pyrite cobalt disulfide
functional: DFT-PBE
calculated band gap: 0.00 eV
lab value: band gap = 0 eV (a metal, no gap)

C15 HfFe₂ [Fd-3m, no. 227]
functional: SCAN
DOS near E_F (about ±0.4 eV): 0.526 states/eV per atom
spin polarisation near the Fermi level: -8.57 %
largest local spin magnetic moment μ_spin: 2.241 Bohr magnetons

Ni₃Ga₄(001) surface [C2/m, no. 12], film thickness 9.1 Å
functional: PET-OMat-S (machine-learned potential)
surface formation energy: 1.08 J m⁻²

Ba₃CaTi₄O₁₂ [Im-3m, no. 229]
functional: DFT-PBE
remark: doubtful: the cell and its end members may not have kept one structure
mixing energy relative to BaTiO₃ and CaTiO₃ in the Pm-3m structure: 8.391 meV atom⁻¹

RbMnSb [P4/nmm], Zn substituting for Mn, under -1.5% of biaxial strain in the (001) plane (on the ordered crystal's own axes), 1 in 8
functional: DFT-PBEsol
net spin magnetic moment per cell: 5.002 Bohr magnetons
largest local spin magnetic moment μ_spin: 3.806 Bohr magnetons

Cd4HgTe5 [Imm2], (100) surface, 4.7 Å film
functional: DFT-PBE
surface formation energy: 0.15 J m⁻²

K₃SbSe₄ (potassium tetraselenoantimonate) [R3c, no. 161]
functional: PET-OMat-S (machine-learned potential)
formation enthalpy: -0.86 eV per atom

Ti₃Ag(0001) surface [P6₃/mmc, no. 194], film thickness 9.6 Å
functional: DFT (LDA)
electron work function: 4.48 eV

SnCuO₂ [P4mm, no. 99], ultrathin sheet, 2-layer-thick film
functional: PBE+D3(BJ)
remark: doubtful
DOS near E_F (about ±0.2 eV): 0.319 states/eV per atom

MoWSi4 [Cmmm]
functional: DFT-PBEsol
unit cell dimension a: 4.522 angstrom
b: 7.822 angstrom
lattice parameter c: 4.524 angstrom

ordered Mg₀.₅Zn₀.₅O(11-20) surface [R3m, no. 160], film thickness 8.1 Å
functional: DFT (r2SCAN)
ionization potential: 5.67 eV

O1-nickel dioxide [P-3m1, no. 164], neutral missing oxygen atom, (0001)-oriented, in-plane biaxial strain of -0.5%, supercell size 27 atoms
functional: PBE+D3(BJ)
mean radial displacement of the defect's first coordination shell (positive outward): -0.011 angstrom
greatest distance moved by any host atom: 0.038 angstrom

Sb₂Se₂Te [R-3m, no. 166]
functional: revPBE+D3(BJ)
V/N: 27.1 Å^3/atom
lab value: Sb2Se2Te (R3m): volume = 28.79 Å³/atom (diffraction)

MgF₂ (magnesium fluoride), (100)-oriented film, thickness of about 9 Å, with substitution of the outermost F by H
functional: DFT-PBE
ionization potential: 6.53 eV

InAl2P2As [P3m1], (11-20) surface, 6.0 Å film
functional: RPBE
ionization potential: 5.34 eV

TiTaGe2Si2 [F222]
functional: r2SCAN+rVV10
DOS near E_F (about ±0.4 eV): 0.274 states/eV per atom